Computed values

* MoCu₃S₄ (space group P-43m): PET-OMat-S (machine-learned potential) volume 20 Å³/atom
* MgLuAg₂ (space group P4/mmm): PBEsol volume 20 Å³/atom
* Y₂NiPdGe (space group Imm2): PBEsol volume 19 Å³/atom
* Ba₂ScBiN₆ (space group P4/mmm), ε_[110] = +0.8%, uniaxial: r2SCAN volume 16 Å³/atom
* K2Ga2As3 (space group P21/c), +2.25% uniaxial strain along [100]: PET-OMAD-S (machine-learned potential) volume 26 Å³/atom [experimental value: unstrained K2Ga2As3 (P21/c): volume 25.95 Å³/atom (diffraction)]
* B2 RuAl (space group Pm-3m), +1.6% biaxial strain in the (110) plane: r2SCAN volume 14 Å³/atom [experimental value: unstrained RuAl (Pm-3m): volume 13.39 Å³/atom (diffraction)]
* Sc₂FeGaC (space group P4/mmm): PBEsol volume 15 Å³/atom
* Ba5Hf4O13 (space group I4/mmm): PBEsol volume 15 Å³/atom
* CaNi₂As₂ (space group P4/nmm), -4.5% isotropic strain within the (001) plane: PET-OMAD-S (machine-learned potential) volume 15 Å³/atom
* La₄Ti₃O₁₂ (space group R-3): MACE-MPA-0+D3(BJ) (machine-learned potential) volume 12 Å³/atom [experimental value: volume 12.33 Å³/atom (diffraction)]
* La₂AlSi (space group Amm2), -4.5% isotropic strain within the (010) plane: optB88-vdW volume 26 Å³/atom
* Au₂HgSiSeTe₃ (space group P1): PBEsol volume 29 Å³/atom
* GeSi10C5 (space group P3m1), at 8 GPa: r2SCAN volume 12 Å³/atom
* Hf2Ni3Si4 (space group P-3m1): PBEsol volume 15 Å³/atom
* Mg₂PdAl (space group P6₃/mmc): PBEsol volume 18 Å³/atom
* BaSrCrNbO₆ (space group F-43m), spin polarisation off: GAM volume 13 Å³/atom
* HfMnSe₄ (space group C2/m): r2SCAN+rVV10 volume 23 Å³/atom
* MgIrSn2 (space group Cmcm), -3% uniaxial strain along [001]: PET-OMat-S (machine-learned potential) volume 21 Å³/atom
* carbon bisulfide (space group Pnma), P = 0.5 GPa: r2SCAN+D3(BJ) volume 24 Å³/atom
* ZnWO4 (space group P2/c): MACE-MPA-0+D3(BJ) (machine-learned potential) volume 11 Å³/atom [experimental value: volume 11.03 Å³/atom (diffraction)]
* Y₂AuPd₃ (space group P4mm): HSE06 volume 20 Å³/atom
* AlB2-type chromium diboride (space group P6/mmm), +1% isotropic strain within the (0001) plane: PBEsol volume 7 Å³/atom [experimental value: unstrained CrB2 (P6/mmm): volume 7.82 Å³/atom (diffraction)]
* ordered ScNbFeSi₀.₅Ge₁.₅ (space group Cm), +0.75% isotropic strain within the (100) plane: HSE06 volume 16 Å³/atom
* NpSi₃ (space group P4/mmm), +0.8% isotropic strain within the (001) plane: PBEsol+D3(BJ) volume 15 Å³/atom
* CoIn₂Ni₉ (space group P4/mmm): PBEsol volume 12 Å³/atom
* Sc₂CuAgTe₄ (space group Ima2): PBEsol volume 25 Å³/atom
* Pt3Pd4Ge4 (space group P3m1): r2SCAN volume 17 Å³/atom
* TiSnPtS₆ (space group P3m1), -1.6% isotropic strain within the (0001) plane: r2SCAN+rVV10 volume 20 Å³/atom
* KTlCdHfS4 (space group I222): PET-OMat-S+D3(BJ) (machine-learned potential) volume 25 Å³/atom
* Pb2HgSnS4 (space group R-3m): PET-OMAD-S (machine-learned potential) volume 24 Å³/atom
* CePtPO (space group P4/nmm), P = 8 GPa: r2SCAN volume 15 Å³/atom
* Ti₈Co₃Ag (space group P4/mmm): LDA (remark: doubtful) volume 14 Å³/atom